Q: What does HSE06 give for CaBePH [P3m1]?
A: The lowest optical phonon at the zone centre (negative if imaginary) is 221.7 cm⁻¹.

Q: What does r2SCAN+D4 give for h-magnesia [P63/mmc, hexagonal] (pressurized to 4 GPa)?
A: The volume is 10.6 Å³ per atom.
Experiment gives MgO (Fm-3m) at ambient pressure a volume of 9.35 Å³/atom (300 K, diffraction).

Q: What does PBEsol give for Cs2VOF5 [I4mm, tetragonal]?
A: The energy of formation is -2.87 eV per atom.

Task: estimate the r2SCAN result for GaHI [Immm, orthorhombic].
Answer: volume 31.8 Å³ per atom